monoclinic InNa5S4 (100) in P21/m, #11, 13.4 Å thick film by HSE06 → calculated smallest direct gap 2.859 eV
trigonal Hf2S3Se in P-3m1, #164, 2D slab, 1L by HSE06+D3 → calculated smallest direct gap 1.682 eV
Li2ZnGeO4 in Pmn21, (010) surface, 11.0 Å film by HSE06 → calculated smallest direct gap 5.146 eV
monoclinic Hf3S2Se6Zr in Pm, #6 by HISS → calculated smallest direct gap 1.684 eV, hole effective mass mh* harmonically averaged over directions 0.297 mₑ
monoclinic SnSe (tin(II) selenide) in P21/m, #11 by rVV10 → calculated smallest direct gap 0.614 eV [measured: SnSe (orthorhombic layered, Pnma): smallest direct gap = 1.06 eV (single crystal, 300 K, spectroscopic ellipsometry)]
orthorhombic GeHfO8Ti2 in Immm, #71 by LDA+U → calculated smallest direct gap 1.992 eV
tetragonal PtSe (101) in P42/m, #84, 9.6 Å thick film by sX-LDA → calculated smallest direct gap 0.922 eV
SrSbS2I in P21/m, (110) surface, 4.2 Å film by PBEsol → calculated smallest direct gap 2.104 eV
rhombohedral CdPb4S3Se2 in R3m, #160 by HISS → calculated smallest direct gap 1.153 eV
monoclinic Ga3InN2Sb2 (010) in Cm, #8, 9.5 Å thick film by v2-sregTM → calculated smallest direct gap 0.563 eV
tetragonal CsCuBr3 (cesium tribromocuprate(II)) in I4/mmm, #139, (100) slab, 11.0 Å thick film by HSE06 → calculated smallest direct gap 0.540 eV
SnS in Cmc21, sheet, 3 layers by HSE06 → calculated smallest direct gap 1.857 eV [measured: bulk SnS (orthorhombic, Pnma): smallest direct gap = 1.3 eV (approximate)]
tetragonal GeTe (germanium monotelluride) in P4/m, #83, (100) slab, 11.1 Å thick film by HSE06 → calculated smallest direct gap 1.140 eV
γ-InSe in R3m, sheet, 1 layer by r2SCAN+D3(BJ) → calculated smallest direct gap 2.102 eV [measured: bulk InSe (rhombohedral, R3m): smallest direct gap = 1.35 eV]
orthorhombic LaSe2 (lanthanum diselenide) in Immm, #71 by HSE06 → calculated smallest direct gap 2.083 eV
CaCdPH in P63mc, (11-20) surface, 6.3 Å film by HSE06 → calculated smallest direct gap 2.143 eV